Relaxed structures from a DFT study of P on Al's site in AlSb (F-43m)

They can include metastable forms and reference structures, such as a clean host or a free molecule. Learned potentials proposed many of the starting structures, and made any amorphous part.

A periodic cell (Al26PSb27, charge -2), relaxed in r2SCAN+rVV10 with forces of up to 0.14 eV/Å left:
54
Lattice="9.2372 0 -9.2372 0 9.2372 -9.2372 9.2372 9.2372 0" pbc="T T T"
Al 12.23 12.229 -18.352
Al 15.403 15.448 -18.427
Sb 10.523 10.572 -17.191
Sb 13.827 13.837 -16.944
Sb 16.801 16.941 -16.783
Al 12.215 9.368 -15.501
Al 9.372 12.24 -15.476
Al 9.216 6.207 -15.352
Al 15.379 12.35 -15.361
Al 12.352 15.381 -15.355
Al 6.15 9.295 -15.299
Sb 10.798 7.749 -13.854
Sb 13.837 10.765 -13.87
Sb 10.764 13.855 -13.864
Sb 7.739 10.853 -13.832
Sb 16.979 13.829 -13.795
Sb 13.913 16.926 -13.814
Al 6.212 6.153 -12.269
Al 12.32 6.208 -12.288
Al 3.188 9.285 -12.33
Al 9.255 9.274 -12.302
Al 15.423 9.27 -12.281
Al 6.219 12.379 -12.258
Al 12.349 12.353 -12.33
Al 9.286 15.474 -12.276
Sb 10.951 16.955 -10.886
Sb 10.803 10.823 -10.754
Sb 10.826 4.632 -10.739
Sb 7.734 7.729 -10.743
Sb 13.865 7.735 -10.746
Sb 16.973 10.742 -10.724
Sb 4.648 10.85 -10.74
Sb 13.925 13.83 -10.738
Sb 7.741 13.938 -10.73
Al 3.139 6.203 -9.259
Al 6.227 3.056 -9.172
Al 9.265 6.164 -9.208
Al 6.175 9.273 -9.22
Al 12.331 9.268 -9.209
Al 9.26 12.364 -9.213
Sb 4.629 7.747 -7.671
Sb 10.811 7.715 -7.662
Sb 7.721 10.823 -7.67
Sb 10.791 13.948 -7.689
Sb 7.738 4.635 -7.641
Sb 13.858 10.816 -7.643
Al 3.093 3.164 -6.139
Al 6.192 6.211 -6.144
Al 9.266 9.27 -6.14
Sb 4.657 4.674 -4.579
Sb 7.731 7.742 -4.599
Sb 10.834 10.81 -4.608
Al 0.059 3.046 -3.005
P 8.565 8.421 -0.664

A periodic cell (Al26PSb27, charge -1, atomic moments summing to 0.4 μB), relaxed in r2SCAN+rVV10 with forces of up to 0.12 eV/Å left:
54
Lattice="9.2372 0 -9.2372 0 9.2372 -9.2372 9.2372 9.2372 0" pbc="T T T"
Sb 10.763 10.717 -16.961
Sb 13.806 13.795 -16.951
Sb 16.746 16.949 -16.764
Al 15.383 12.314 -15.379
Al 18.392 15.426 -15.365
Sb 10.749 7.72 -13.861
Sb 7.646 10.805 -13.851
Sb 10.755 13.792 -13.9
Sb 13.826 16.893 -13.878
Sb 13.9 10.743 -13.812
Sb 16.939 13.81 -13.811
Al 12.299 6.194 -12.315
Al 9.214 9.268 -12.325
Al 12.333 12.312 -12.327
Al 15.389 15.38 -12.322
Al 15.494 9.27 -12.213
Al 18.421 12.236 -12.24
Sb 10.964 16.945 -10.956
Sb 10.757 4.625 -10.803
Sb 7.686 7.709 -10.79
Sb 13.849 7.719 -10.765
Sb 4.633 10.809 -10.823
Sb 10.757 10.806 -10.778
Sb 13.904 13.807 -10.771
Sb 7.706 13.953 -10.765
Sb 17.142 10.607 -10.562
Al 6.153 9.264 -9.256
Al 15.468 12.235 -9.285
Al 12.356 15.419 -9.31
Al 9.227 6.158 -9.248
Al 15.349 6.179 -9.181
Al 12.304 9.262 -9.235
Al 9.228 12.369 -9.244
P 0.29 8.758 -8.962
Sb 7.676 4.622 -7.716
Sb 4.62 7.716 -7.717
Sb 10.764 7.707 -7.709
Sb 7.697 10.805 -7.712
Sb 13.808 10.848 -7.706
Sb 10.731 13.987 -7.742
Al 9.194 3.032 -6.215
Al 3.027 3.188 -6.207
Al 12.284 6.124 -6.184
Al 6.167 6.19 -6.169
Al 9.241 9.261 -6.165
Al 3.098 9.239 -6.141
Al 15.264 9.293 -6.108
Sb 10.767 10.85 -4.66
Sb 4.604 4.67 -4.632
Sb 7.712 7.72 -4.617
Al 12.369 9.302 -3.201
Al 6.169 3.164 -3.072
Al 9.295 6.181 -3.115
Al 3.028 3.039 -0.047
